Na2VO(P2O7) (P21/c): calculated and measured properties

Volume. Calculations give 12.24 Å³/atom with r2SCAN+U. Measurements give 12.26 Å³/atom (diffraction).